DFT results

RbCsGe₂Cl₆ in #6, uniaxially strained by +0.8% along [100] | revPBE+D3(BJ) (remark: doubtful) | hole effective mass (harmonic mean over directions) 2.304 mₑ
gamma-CuTi in #129, at a pressure of 8 GPa | GGA-PBE | relative volume change -5.303 %
SiGe₁₅ in #156, biaxial ε_∥ = -1%, (0001) plane | rSCAN | computed smallest valence-to-conduction band gap at the same k-point 0.387 eV
GaCu₂ScO₄ in #164 | MACE-MPA-0 (machine-learned potential) | compression modulus 131 GPa
β-quartz silica | GGA-PBE | total-energy difference E − E_P41212 11.76 meV/atom
HfTaTi2Si4 in Pmmm | PET-OMAD-S (machine-learned potential) | E_form -0.50 eV per atom
Cd2InN in Cmcm, on the lattice of Zn2InN | revPBE | density of states within about 0.2 eV of the Fermi energy 0.200 states/eV per atom
Sn₄S₇Se in #6, +3% uniaxial deformation along [100], cell otherwise fixed | SevenNet-l3i5+D3(BJ) (machine-learned potential) | strain energy E_s 6.642 meV/atom | longitudinal stress in uniaxial tension (+) or compression (−) 2.904 GPa
TiZrMg₂O₆ in #225 | MACE-MPA-0 (machine-learned potential) (remark: without LO-TO splitting) | highest optical phonon frequency at Γ 889 1/cm
yttrium oxide in #167, biaxial ε_∥ = -0.75%, (0001) plane | GGA-PBE | perpendicular strain ε_⊥ along the (0001) normal 0.763 %
MoK₄CO₆ in #5 | r²SCAN | E_form -1.77 eV per atom
marcasite iron disulfide, +2% (001) biaxial strain, out-of-plane dimension fixed | PET-OMAD-S (machine-learned potential) | strain energy E_s 12.93 meV/atom | mean in-plane stress (negative in compression) 7.570 GPa
GeSb2S2Te2 in R3m | HSE03 (remark: doubtful: the step to a band edge, which was taken from another method's bands, may not hold here) | computed band gap 0.37 eV
VPtSe2Te2 in P2/m | LDA | density of states within about 0.2 eV of the Fermi energy 0.627 states/eV per atom | spin polarization around the Fermi energy 45.42 % | largest local spin magnetic moment μ_spin 1.312 μB
tin selenide, 2D form, fixed GeSe cell | LDA | electron affinity χ 3.50 eV
Fe6Co6PtNi in P4mm, at 4 GPa | LDA | computed band gap 0.00 eV
SrCaNb2O6 in Imm2 | GGA-PBEsol | E_form -2.91 eV per atom
Fe₂ReYSi₂ in #65 | PET-OMat-S (machine-learned potential) (remark: without LO-TO splitting) | highest optical phonon frequency at Γ 448 1/cm
CoFe₅Mn₂B₄ in #6 | PET-OMat-S (machine-learned potential) | compression modulus 160 GPa
MnK₂CsF₇ in #127 | r²SCAN | total magnetic moment per atom 0.27 Bohr magnetons per atom
In2Ga2SeTe3 in Fmm2, -2.25% biaxial strain in the (001) plane, other dimensions held | LDA | strain energy E_s 9.146 meV/atom | mean in-plane stress (negative in compression) -2.441 GPa
GeCr₂SiS₆ in #146 | rVV10 (remark: not the ground state) | C33 41.39 GPa | C44 8.44 GPa | largest local spin magnetic moment μ_spin 2.689 μB | ν_H 0.273
Ti₂FeMnO₆ in #146 | SevenNet-l3i5 (machine-learned potential) | minimum optical phonon frequency ω_min at the Γ point (imaginary modes negative) 101.1 1/cm
In₄Se₃S in #156 | r²SCAN+D4 | computed band gap 0.92 eV
clinocervantite (antimony tetroxide), uniaxially strained by +1.6% along [001] | PBEsol+D3(BJ) | cell volume per atom 12.6 Å3/atom; vs measured: unstrained SbO2 (C2/c): volume = 12.66 Å³/atom (diffraction)
K2Au2I3Cl3 in Fmm2 | GGA-PBE | computed band gap 0.53 eV
Ga₃PdSr in #63, uniaxially strained by +3% along [100] | MS2 | density of states within about 0.2 eV of the Fermi energy 0.298 states/eV per atom
ScHf2TaO8 in I-4 | GGA-PBE (remark: doubtful) | E_form -3.31 eV per atom
MnCo₂Ti in #225 | GGA-PBEsol | total magnetic moment per atom 1.21 Bohr magnetons per atom
Zr₂SrBaO₆ in #225, biaxial ε_∥ = +1.6%, (111) plane | HSE06@PBE | computed smallest valence-to-conduction band gap at the same k-point 4.920 eV
hexagonal close-packed iridium | PBE+SOC (remark: doubtful: it includes the strain energy of another functional's geometry) | energy relative to fcc 71.92 meV/atom
InScYN₃ in #8, shear strain of +1.5% between the [001] and [010] directions | mBJ | hole effective mass (harmonic mean over directions) 0.581 mₑ